First-principles data

r²SCAN predicts that trigonal Mg31TiIrV15O72 (space group P3) has a magnetic moment of 0.00 μB/atom. r²SCAN predicts that Tl2Ca2HfTa2O10 (space group P21/c) has a volume of 14.5 Å³/atom. r²SCAN+rVV10 predicts that a (0001)-oriented rhombohedral IrB6O12 surface (space group R-3) has a semilocal ionisation energy of 7.39 eV and a semilocal electron affinity of 6.39 eV. r²SCAN predicts that triclinic Bi2Cd3OF10 (space group P1) has an electronic permittivity by r2SCAN of 3.14. DD-r²SCANH with spin-orbit coupling predicts that tetragonal CuAl3As2Se2 (space group P-4m2) has a calculated band gap of 2.15 eV. r²SCAN gives Zn3Si8N10 (space group P21/m) a shear modulus of 62 GPa and a Young's modulus of 146 GPa. a hydrogen-like model (on r²SCAN+rVV10's band mass) predicts that Be on B's site in CuBS2 (space group I-42d) (remark: a hydrogen-like estimate) has a defect's acceptor level, above the valence-band top of 0.12 eV and a defect's deepest level, from the nearer band edge of 0.12 eV. r²SCAN gives a He_{i} center in monoclinic Hf(CN2)2 (space group P21/c) (remark: in a cell of 42 atoms) a binding energy of one added He atom of 0.00 eV and a volume that one added He atom takes up of 1.6 Å³. RPBE gives a (0001)-oriented trigonal Ir28Zn28B surface (space group P3) (remark: on the B side of (0001), O next to B, H to B and Ir) a barrier to splitting adsorbed H2O in RPBE of 0.30 eV and a transition-state energy for splitting H2O in RPBE of -0.20 eV. r²SCAN gives Cd3Al7B12 (space group P-6m2) a bulk modulus of 109 GPa. r²SCAN+rVV10 predicts that monoclinic ordered In0.5Al0.5Se (space group C2/c) has a volume of 27.8 Å³/atom. PBEsol ΔSCF, scaled to measurement predicts that Ba2CaH6 (space group Cmce) has an estimated energy of Ce³⁺'s lowest 4f-5d absorption of 1.67 eV. r²SCAN gives tetragonal Ni6Pt24PbBi (space group P4/mmm) (remark: the magnetic order is undecided) a largest atomic moment of 1.24 μB, a magnetisation of 0.28 T and a size of the spin polarisation at Fermi level of 5 %. r²SCAN predicts that rhombohedral Cs12Pd5C10 (space group R-3) has a calculated band gap of 0.00 eV. r²SCAN predicts that monoclinic Gd24Ga8O47 (space group Pm) (remark: the magnetic order is undecided) has a magnetic moment of 0.53 μB/atom. r²SCAN gives a (0001)-oriented surface of xifengite (Fe5Si3) an adsorption energy of H by r2SCAN of -0.53 eV, an adsorption energy of N by r2SCAN of -0.25 eV and an adsorption energy of H less that of N by r2SCAN of -0.28 eV. the study of adsorption in BEEF-vdW (on RPBE's structures) predicts that the (10-116) surface of Ag4ScSn3Te8 (space group R-3m) has a spread of the adsorption energy of H over BEEF-vdW's ensemble of 0.09 eV, a spread of the adsorption energy of CO over BEEF-vdW's ensemble of 0.16 eV and a spread of the adsorption energy of H less that of CO over BEEF-vdW's ensemble of 0.10 eV. HSE gives tetragonal SrNd2Al2O7 (space group I4/mmm) (remark: 4f moments left out) a magnetic moment of 0.00 μB/atom. r²SCAN predicts that tetragonal Fe3Pt (space group P4/mbm) has a bulk modulus of 190 GPa. r²SCAN+rVV10 predicts that PdSeS (space group P21) has a volume of 20.6 Å³/atom. HSE predicts that rhombohedral Ca3Mg3Al10Te20 (space group R3) has a calculated band gap of 2.23 eV. DD-RSH-CAM with spin-orbit coupling predicts that orthorhombic NaNbO3 (space group P212121) has a calculated band gap of 4.74 eV. In experiments on NaNbO3 (Pbcm), the band gap is 3.48 eV. r²SCAN+rVV10 gives hexagonal VS2 (space group P-62c) a calculated band gap of 0.20 eV. the study of doping limits (r²SCAN+rVV10, against HSE06's band edges) gives rhombohedral MgGa2Te4 (space group R-3m) a n-type doping limit below the conduction-band bottom of 0.10 eV, a p-type doping limit above the valence-band top of -0.10 eV and a lower doping limit of -0.10 eV.